Simulation summary

Br₂Cl₂Li₂Mn (space group Cmmm), 1 + 1 superlattice
functional: HISS
maximum spin magnetic moment on a single atom: 4.631 μB

B₂TiV (space group Pmc2₁), 1 + 1 superlattice
functional: vdW-DF2
calculated band-gap energy: 0.00 eV

nickel dioxide (NiO₂), 2D sheet, two layers, parallel, O over Ni
functional: r2SCAN+D3(BJ)
EA: 7.02 eV

CsKRbAu3As2 (space group R3m), 1 + 1 superlattice
functional: rSCAN
calculated band-gap energy: 1.47 eV

Sc3InSe3S3 (space group R3), 2 + 2 superlattice
functional: hybrid DFT (HSE06)
average volume per atom: 22.9 Å^3/atom

AuInPt₂ (space group I4/mmm)
functional: DFT-LDA
calculated band-gap energy: 0.00 eV

SrPb2 (space group P-3m1)
functional: PET-OMAD-S (machine-learned potential)
average volume per atom: 33.8 Å^3/atom

CsKCAs2 (space group C2/m), 2 + 2 superlattice
functional: DFT (PBEsol)
remark: doubtful
reciprocal of the direction-averaged inverse hole effective mass: 1.008 m_e

Ta2W (space group P4/mmm)
functional: hybrid DFT (HSE06)
calculated band-gap energy: 0.00 eV

TaV₂ Laves phase (space group Fd3̄m)
functional: hybrid DFT (HSE06)
VRH Poisson's ratio: 0.476
longitudinal wave speed cL in a polycrystal: 4.695 km s⁻¹
speed of sound (shear waves, polycrystal): 0.995 km s⁻¹
elastic Debye temperature θD: 138.1 K
experiment: Poisson's ratio 0.375 (300 K, resonant ultrasound spectroscopy), Debye temperature 295 K (polycrystal, from elastic constants, resonant ultrasound spectroscopy)

TaAs (space group I41md)
functional: DFT (PBEsol)
formation energy: -0.59 eV atom⁻¹

Co₂Ge₂LaZr (space group P3̄m1)
functional: DFT (PBEsol)
average volume per atom: 17.8 Å^3/atom

Ga4P2AsSb (space group I-4)
functional: hybrid DFT (HSE06)
theoretical density: 4.887 g/cm^3
mean nearest-neighbour distance: 2.416 angstrom
a-axis length: 5.681 angstrom
lattice parameter c: 11.32 angstrom
mean interatomic distance between gallium and its 4 nearest neighbouring atoms: 2.460 angstrom

BaNi₃ (space group R3̄m)
functional: DFT (r2SCAN)
average DOS within approximately ±0.4 eV of the Fermi level: 0.993 states/eV per atom

ordered Mg₀.₅Cd₀.₅Te (space group Pmmn), 4 + 4 superlattice
functional: DFT (PBEsol)
calculated band-gap energy: 0.00 eV

Y2Co3RuSi2Ge2 (space group Pmm2), 1 + 1 superlattice
functional: DFT (r2SCAN)
average DOS within approximately ±0.4 eV of the Fermi level: 0.512 states/eV per atom
DOS spin polarization near EF: 13.16 %

CaCu₄O₆Pb (space group Pmm2), 1 + 1 superlattice
functional: SevenNet-l3i5 (machine-learned potential)
modulus of rigidity (Hill average): 22.00 GPa
modulus of elasticity (Hill average): 58.80 GPa
maximum zone-centre phonon frequency ω_max of the modelled cell: 575.3 1/cm
VRH Poisson's ratio: 0.337
longitudinal wave speed cL in a polycrystal: 3.828 km s⁻¹
speed of sound (shear waves, polycrystal): 1.900 km s⁻¹

ordered In₀.₅Ga₀.₅P (space group P3m1), 3 + 3 superlattice
functional: GFN1-xTB (tight binding)
incompressibility: 70 GPa

MoWB2O8 (space group P-4), 1 + 1 superlattice
functional: hybrid DFT (HSE06)
maximum spin magnetic moment on a single atom: 1.591 μB

YAuCd (space group P4/mmm)
functional: DFT (PBEsol)
formation energy: -0.56 eV atom⁻¹

ordered Sn₀.₅Ge₀.₅O₂ (space group Cmmm)
functional: DFT (r2SCAN)
calculated band-gap energy: 1.77 eV

A15 Mo₃Sn
functional: hybrid DFT (HSE06)
average DOS within approximately ±0.4 eV of the Fermi level: 0.459 states/eV per atom

Al₂CoFe₃In₂ (space group P4mm), 2 + 2 superlattice
functional: TM
average DOS within approximately ±0.4 eV of the Fermi level: 0.862 states/eV per atom
DOS spin polarization near EF: -49.15 %
maximum spin magnetic moment on a single atom: 2.412 μB

Pd₃S (space group Cmcm)
functional: hybrid DFT (HSE06)
formation energy: -0.40 eV atom⁻¹